DFT results

According to r2SCAN+D3(BJ), O at the N position (ON) (site 1 of 8) in trigonal ordered Sc0.25In0.25Al0.5N in P3m1 (on 1 of 32 sublattice sites) has a computed largest eigenvalue gap in the neighborhood of the Fermi level of 1.665 eV and a computed energy gap between occupied and unoccupied states of 0.000 eV.
At the hybrid DFT (HSE06) level, a neutral Sn vacancy defect (VSn) (6-fold site) in monoclinic MgZnSnO4 in Cm (28 atoms/cell) (remark: doubtful) shows a computed largest eigenvalue gap in the neighborhood of the Fermi level of 0.746 eV.
At the DD-RSH-CAM level, Re at the Al position (ReAl) in monoclinic WAlO4 in C2/m (on 1 of 8 sublattice sites) (remark: doubtful: the cells may differ in a second way, such as a distortion that only some of them made, so their differences needn't come from the stated change) shows a computed largest eigenvalue gap in the neighborhood of the Fermi level of 1.838 eV and a computed energy gap between occupied and unoccupied states of 0.000 eV.
At the hybrid DFT (HSE06) level, Bi at the Ti position (BiTi) in ilmenite NiTiO3 in R-3 (with 12.5% bismuth) (remark: not the ground state) shows a computed largest eigenvalue gap in the neighborhood of the Fermi level of 1.691 eV, a computed energy gap between occupied and unoccupied states of 1.131 eV, a net spin magnetisation per cell of 15 Bohr magnetons and a largest local spin magnetic moment μ_spin of 1.719 Bohr magnetons.
At the hybrid DFT (HSE06) level, a neutral B vacancy defect (VB) in a sheet of B2S2O9 (52 atoms/cell) shows a computed largest eigenvalue gap in the neighborhood of the Fermi level of 5.200 eV, a computed energy gap between occupied and unoccupied states of 0.494 eV, a net spin magnetisation per cell of 3 Bohr magnetons and a largest local spin magnetic moment μ_spin of 0.856 Bohr magnetons.
According to LC-ωPBE, trigonal BaTiAs2O8 in P-3 has a computed largest eigenvalue gap in the neighborhood of the Fermi level of 10.16 eV and a computed energy gap between occupied and unoccupied states of 10.16 eV.
At the hybrid DFT (HSE06) level, Ni2SiO4 in Fd-3m shows a computed largest eigenvalue gap in the neighborhood of the Fermi level of 4.657 eV, a computed energy gap between occupied and unoccupied states of 4.657 eV and a largest local spin magnetic moment μ_spin of 1.741 Bohr magnetons. When Ni2SiO4 (Pnma) is measured, the ordered moment is 2.08 μB (for Ni, the larger of two sites' moments, at 2 K, by neutron diffraction, on a powder).
At the hybrid DFT (HSE06) level, orthorhombic ordered Ge1.5Si15.5Ga in Fmm2 (middle one of the dopant pairs) shows a computed largest eigenvalue gap in the neighborhood of the Fermi level of 0.203 eV and a computed energy gap between occupied and unoccupied states of 0.000 eV.
At the hybrid DFT (HSE06) level, stannite-type Cu2HgSnS4 shows a computed largest eigenvalue gap in the neighborhood of the Fermi level of 0.797 eV and a computed energy gap between occupied and unoccupied states of 0.797 eV. In experiments on Cu2HgSnS4 (I-42m), the optical gap is 0.9 eV (at an unstated temperature).
At the hybrid DFT (HSE06) level, In3GaSe4 in P3m1 shows a computed largest eigenvalue gap in the neighborhood of the Fermi level of 1.152 eV and a computed energy gap between occupied and unoccupied states of 1.152 eV.
According to r2SCANh, rhombohedral In2Ga2Al3N7 in R3m has a computed largest eigenvalue gap in the neighborhood of the Fermi level of 1.847 eV and a computed energy gap between occupied and unoccupied states of 1.847 eV.
According to r2SCAN+rVV10, monoclinic ordered Cd0.5Zn0.5Se0.5Te0.5 in Cc has a computed largest eigenvalue gap in the neighborhood of the Fermi level of 1.301 eV and a computed energy gap between occupied and unoccupied states of 1.301 eV.